- ZrMo₂Se₈ (P-3m1): rVV10 (remark: doubtful: the gap is so narrow that the bands may be inverted) average electron effective mass 0.62 m₀
- hafnia (P-3m1): rVV10 (remark: without LO-TO splitting) top zone-centre optical mode 542 cm-1 [lab value: HfO2 (P21/c): highest zone-centre phonon 773 cm⁻¹ (Raman scattering)]
- Zr4CoPd (P4/mmm): EAM (force field) lowest zone-center optical phonon frequency (negative if imaginary) 82.25 cm-1
- RbYIn₂Br₆ (R3): PBEsol lowest zone-center optical phonon frequency (negative if imaginary) 31.97 cm-1, average high-frequency dielectric constant 3.849, mean long-wavelength refractive index 1.962
- VRh₂Ir (P4/mmm): OFR2 average DOS within approximately ±0.2 eV of the Fermi level 0.537 states/eV per atom, average vF 5.051 10⁵ m/s
- tetragonal strontium dicarbide (I4/mmm), ε_biax = -1.5% in the (001) plane: PBEsol+D3(BJ) V/N 17.7 Å3/atom [lab value: unstrained SrC2 (I4/mmm): volume 19.09 Å³/atom (diffraction)]
- MgAc₂O₄ (I4/mmm): MACE-MPA-0 (machine-learned potential) formation energy per atom -3.26 eV/atom
- LaHfCu₂ (P4/mmm): LDA calculated bandgap energy 0.00 eV
- ordered In₀.₆Ga₀.₂Al₀.₂P (Imm2): PET-OMAD-S (machine-learned potential) Debye temperature ΘD from the average sound velocity 329.7 K
- hafnium triselenide (P2₁/m), +1.5% uniaxial deformation along [010]: optB88-vdW strain-induced change in total energy 2.071 meV/atom, longitudinal stress in uniaxial tension (+) or compression (−) 1.819 GPa
- CaZn₂O₃ (Immm): MACE-MPA-0 (machine-learned potential) formation energy per atom -1.96 eV/atom
- hexagonal Pd₂Ge: HSE06 V/N 14.9 Å3/atom
- Mo₂RhNi (Pmmm): HSE06 V/N 13.5 Å3/atom
- La₂YFeRu₂Si₆ (C2): r2SCAN volumetric mass density 5.968 g/cm^3, mean nearest-neighbour distance 2.519 Å, a-axis length 7.031 Å, lattice parameter b 11.94 Å, cell parameter along the c axis 5.726 Å, β angle of the conventional unit cell 113.3 °
- ordered TaW₀.₅Mo₀.₅ (Fm-3m): SCAN average DOS within approximately ±0.2 eV of the Fermi level 0.642 states/eV per atom, average vF 7.394 10⁵ m/s
- hafnium orthosilicate (I-4m2): RPA@r²SCAN formation energy per atom -3.13 eV/atom [lab value: HfSiO4 (I41/amd): formation enthalpy -2050 kJ/mol (powder, 298 K, drop solution calorimetry)]
- Cu₂CdTiS₂Se₂ (C2): r2SCAN formation energy per atom -0.79 eV/atom
- In₅N₂PAs₂ (R3m): PBEsol Debye temperature ΘD from the average sound velocity 259.3 K
- Rb2ThAu2S4 (C2/m): MACE-MPA-0+D3(BJ) (machine-learned potential) lowest zone-center optical phonon frequency (negative if imaginary) 34.75 cm-1
- zinc aluminate spinel (Fd-3m), -1.5% uniaxial deformation along [110]: HSE06 calculated minimum direct band gap 5.973 eV, strain-induced change in total energy 2.010 meV/atom, longitudinal stress in uniaxial tension (+) or compression (−) -4.580 GPa
- Zn₄TaPN₆ (Cm): HSE06 V/N 11.6 Å3/atom
- Sn₄GePb₃ (Pmm2): PBEsol Debye temperature ΘD from the average sound velocity 154.1 K
- NaLi₂MoF₆ (R-3), -3% uniaxial deformation along [0001]: MACE-MPA-0 (machine-learned potential) (remark: without LO-TO splitting) top zone-centre optical mode 503 cm-1
- Ta₄Ti₂C₃ (P3m1): LDA V/N 13.0 Å3/atom